We ran r2SCAN on Ta2WCN2 (P-6m2) (remark: doubtful) and found that its phonon-limited basal-plane resistivity at 300 K is 69.63 μΩ-cm, its phonon-limited resistivity along the c axis at 300 K is 417.9 μΩ-cm, its electron-phonon coupling constant λ is 0.466 and its electron mean free path (EMFP) at 300 K is 5.046 nm.
We ran LDA on NaCl-type SrTe (remark: without LO-TO splitting) and found that its highest Γ-point phonon frequency is 126 cm⁻¹.
We ran LDA (VWN) on LiMg (P4/mmm) (1 + 1 superlattice) and found that its ρλ product along [001] is 9.661 10⁻¹⁶ Ω m².
We ran r2SCAN on PdCuSn2 (P-3m1) and found that its lowest ω_opt(Γ) (< 0 if imaginary) is 116.3 cm⁻¹.
We ran PBEsol on AgRh (P4/mmm) and found that its magnetization M is 0.30 μB per atom.
When CuAl5 (P4/mmm) is calculated with vdW-DF-C09, the electronic density of states near the Fermi level (within about 0.2 eV) is 0.395 states/eV per atom.
When Cs2AgBiCl6 double perovskite is calculated with HSE06@PBE, the calculated minimum vertical band gap is 3.914 eV.
When HfZrN2 (P4/mmm) is calculated with PBEsol, the electronic density of states near the Fermi level (within about 0.4 eV) is 0.310 states/eV per atom, the shear modulus (VRH average) is 168.3 GPa, the E_VRH is 420.8 GPa, the ω_max(Γ) of the simulation cell is 531.5 cm⁻¹, the enthalpy of mixing ΔH_mix from the Fm-3m end members ZrN and HfN is 2.866 meV/atom and the Poisson's ratio from the Hill-averaged bulk and shear moduli is 0.250.
In the lab, unstrained Ca3NSb (Pm-3m) shows a volume of 22.87 Å³/atom (diffraction). We ran LDA on cubic antiperovskite Ca3NSb (+0.8% uniaxial strain along [001]) and found that its atomic volume is 21.6 Å³ per atom.
We ran PBE on Al2PAs (P3m1) and found that its atomic volume is 22.2 Å³ per atom.
We ran r2SCAN on InBN2 (P-4m2) and found that its average electron effective mass is 0.19 m_0.
Experimentally, CsBr (Pm-3m) has a bulk modulus of 15.9 GPa (single crystal, 260 K, from single-crystal elastic constants). We ran LDA on CsCl-type CsBr (Pm-3m) and found that its bulk modulus B_0 is 21 GPa.
In experiments on Li3Sb (Fm-3m), the smallest direct gap is 3.1 eV (film, optical). When cubic Li3Sb is calculated with PBEsol, the calculated minimum vertical band gap is 2.428 eV.
We ran PET-OMAD-S (machine-learned potential) on PdRh3 (Pm-3m) and found that its polycrystalline transverse sound velocity is 3.237 km/s and its Debye temperature Θ_D from the average sound velocity is 448.9 K.
When Ti2PtAl (P3m1) is calculated with PET-MAD-S 1.6 (machine-learned potential), the shear modulus (VRH average) is 29.69 GPa, the E_VRH is 82.72 GPa, the single-crystal elastic constant C11 is 144.5 GPa, the single-crystal elastic constant C12 is 125.4 GPa, the single-crystal elastic constant C13 is 91.67 GPa and the single-crystal elastic constant C33 is 273.6 GPa.
Experimentally, unstrained ZnSe (F-43m) has a volume of 22.55 Å³/atom (diffraction). We ran PBEsol on zinc-blende ZnSe (+2% biaxial strain in the (110) plane) and found that its atomic volume is 22.9 Å³ per atom.